Q: What does PBE give for GaN$_{8}$Si$_{5}$ [Pm] (near pair)?
A: The pair interaction energy E$_{int}$ (negative values indicate attraction) is 0.545 eV.

Task: estimate the r2SCAN+D3(BJ) result for a neutral carbon monovacancy (next to 2 Hf and 4 Ta) in C$_{5}$HfTa$_{4}$ [C2/m] (30-atom supercell, referenced to the pure elements) (remark: doubtful: it includes the strain energy of another functional's geometry).
Answer: formation enthalpy 1.1 eV

Q: What does PBEsol give for Al$_{2}$Ru [P$\bar{3}$m1] (remark: doubtful)?
A: The mean Fermi velocity ⟨v$_{F}$⟩ is 5.020 10⁵ m/s.

Task: estimate the PBE result for HfO$_{4}$Sn [I4$_{1}$/amd].
Answer: theoretical electronic band gap 2.4 eV

Q: What does PBE give for Ge$_{2}$N$_{2}$O [Cmc2$_{1}$]?
A: The lattice constant a is 9.460 Å, the b-axis length is 5.849 Å and the unit-cell parameter c is 5.193 Å.
Measurements on Ge2N2O (Cmc21) find a = 9.312, b = 5.755, c = 5.105 Å (diffraction, on the paper's own axes).

Task: estimate the PET-OMat-S (machine-learned potential) result for the Al$_{4}$CuRu(100) surface [I422] (film thickness 8.9 Å).
Answer: surface energy per unit area 1.6 J/m^2

Q: What does PBEsol give for Al4PAs3 [I-42m]?
A: The θ$_{D}$^el is 409.1 K.

Task: estimate the PBEsol result for a tellurium-for-iodine substitution in a sheet of I$_{2}$Mg (1 out of 24).
Answer: E$_{vac}$ − E$_{F}$ 6.0 eV

Q: What does PET-OMAD-S (machine-learned potential) give for the (110) surface of ReTe2 [Pa-3] (9.2 Å film)?
A: The surface energy per unit area is 0.9 J/m^2.

Task: estimate the LDA result for an atomically thin sheet of As$_{2}$CrI$_{2}$Mo (remark: doubtful: the cells may differ in a second way, such as a distortion that only some of them made, so their differences needn't come from the stated change).
Answer: E$_{vac}$ − E$_{F}$ 4.5 eV

Task: estimate the PBEsol result for a tin-for-indium substitution in Hf$_{3}$InN$_{4}$ [Pm$\bar{3}$m] (1 out of 4).
Answer: substitution energy 0.9 eV

Task: estimate the optB86b-vdW result for the RuSeTe(100) surface [Pmn2$_{1}$] (film thickness 3.9 Å) (remark: doubtful: it includes the strain energy of another functional's geometry).
Answer: surface energy per unit area 1.1 J/m^2

Q: What does PBE+D3(BJ) give for an atomically thin sheet of MoTe$_{2}$ [P2$_{1}$/m] (layer count 1) (remark: doubtful)?
A: The density of electronic states g(E) within roughly 0.2 eV on either side of the Fermi level is 0.258 states/eV per atom.

Q: What does MACE-MPA-0 (machine-learned potential) give for a germanium-for-gallium substitution in GaN$_{4}$Sc$_{3}$ [R$\bar{3}$m] (1 out of 4)?
A: The substitution energy is 1.1 eV.

Task: estimate the PBE result for a neutral Pt vacancy in PtZn2 [Fm-3m] (24-atom cell, Zn-rich) (remark: doubtful).
Answer: formation enthalpy 0.7 eV

Q: What does r2SCAN give for CaH$_{3}$Li [Pm$\bar{3}$m]?
A: The m$_{e}$* is 0.48 mₑ.